{"compound": "YCo3B2", "space_group": "P6/mmm, hexagonal", "system": "at 10 GPa", "experimental value": "YCo3B2 (P6/mmm) at ambient pressure: volume 11.11 Å³/atom (diffraction)", "method": "TM", "volume [Å³ per atom]": 10.2}
{"compound": "PtIr", "space_group": "Pmmn", "method": "BEEF-vdW", "volume [Å³ per atom]": 15.3}
{"compound": "MgZr3C", "space_group": "Pm-3m, cubic", "method": "PET-MAD-S 1.6 (machine-learned potential)", "volume [Å³ per atom]": 19.3}
{"compound": "Y3Rh2Ag", "space_group": "P4/mmm, tetragonal", "system": "biaxial ε_∥ = -0.75%, (001) plane", "method": "HSE", "volume [Å³ per atom]": 21.1}